DFT results

crystal	symmetry	case	method	remark	calculated E_gap [eV]	measured
defect chalcopyrite cadmium thiogallate	-	-	HSE06@PBE	-	3.27	band gap 3.44 eV
MgAl2Se4 (magnesium aluminum selenide)	Cccm, orthorhombic	-	SOGGA11-X	-	3.84	-
BaHOI	P63mc, hexagonal	-	DFT-HSE06	-	4.94	-
Ti-W-Pt compound Ti3WPt2	P4/mmm, tetragonal	-	DFT-HSE06	-	0.00	-
SnB2ZrS3O3	P1, triclinic	on the lattice of PbB2ZrS3O3	DFT-PBEsol	-	1.90	-
LaPtNAs	P4/nmm	-	r2SCAN+SOC	-	0.00	-
Mg5SSeTe3	R3m, rhombohedral	+0.8% uniaxial strain along [0001]	GW (G0W0@PBEsol)	-	2.76	-
FrRb3I4 (francium rubidium iodide)	Cmmm, orthorhombic	-	TASK	-	6.81	-
MgZrSb (magnesium zirconium antimonide)	P4/nmm, tetragonal	-	DFT-HSE06	-	0.00	-
VNbC2 (vanadium niobium carbide)	I41/amd, tetragonal	-	DFT-PBEsol	-	0.00	-
NaSnGaF6 (sodium tin gallium fluoride)	P312, trigonal	-	DD-RSH-CAM	-	7.18	-
PtGe2 (platinum digermanide)	Fm-3m, cubic	-	DFT-PBEsol	-	0.00	PtGe2 (Pnnm): band gap 0 eV (metallic, no gap)
MgHg4STe4	Imm2	-	HISS	-	0.64	-
CaCr2As2 (calcium chromium arsenide)	P-3m1, trigonal	-	DFT-PBEsol	not the ground state	0.00	-
SrCaZrPbO6	R3, rhombohedral	-	evGW0@PBEsol	-	3.86	-
Mg2Cd3S5	R3m	at 1 GPa	DFT (LDA)	-	1.76	-
HfO2 (hafnium oxide)	Pbcn, orthorhombic	-	revM06	-	8.47	HfO2 (phase not stated): band gap 6.0 eV (gate oxide)
CsPbO6I	P312, trigonal	at 10 GPa	DFT-HSE06	-	3.36	-
Ca2AgO6I	R3, rhombohedral	+4.5% uniaxial strain along [1-100]	evGW0@r2SCAN	-	3.56	-
monoclinic Ba2BiSbO6	-	-	DFT-HSE06	-	2.86	-
MnAgF6 (manganese silver fluoride)	R-3, rhombohedral	-	DFT-PBEsol	-	0.00	-
Nb-Fe-Ni compound NbFe2Ni	P4/mmm, tetragonal	at 2.5 GPa	PBEsol+SOC	-	0.00	-
ZrVCu	Imma	on the lattice of ZrVIr	DFT-PBEsol	-	0.00	-
CaIn2S3O	Cm, monoclinic	-	DD-RSH-CAM	-	3.11	-
YOH	R-3m, rhombohedral	-	r2SCAN+D3(BJ)	-	3.37	YOH (fcc): optical gap 3.6 eV (film, direct allowed transitions, approximate value)
TiNb2Si2C5	P3m1, trigonal	on the lattice of ZrNb2Si2C5	MS-PBEl	-	0.00	-
Rb2Na2ZrS3Se	P1, triclinic	-	DD-r2SCANH	-	5.22	-
β-indium monoselenide	P63/mmc, hexagonal	-1% uniaxial strain along [1-100]	HSE06+D3	-	1.34	InSe (P63/mmc): band gap 1.34 eV (as the energy of the lowest free exciton, at 17 K, by optical absorption, on a single crystal)
Ca-La-Co-Ni compound Ca2La4CoNi3	Cm, monoclinic	-1% biaxial strain in the (001) plane	HSE12s	-	0.00	-
SeAs2O6F2	P-3	-	HSE06+D3	-	3.88	-
ZrTiPtS6 (zirconium titanium platinum sulfide)	P3m1, trigonal	-	rVV10	-	0.17	-
Ag2PdS2 (silver palladium sulfide)	Cmc21, orthorhombic	-	HSEsol	-	1.02	-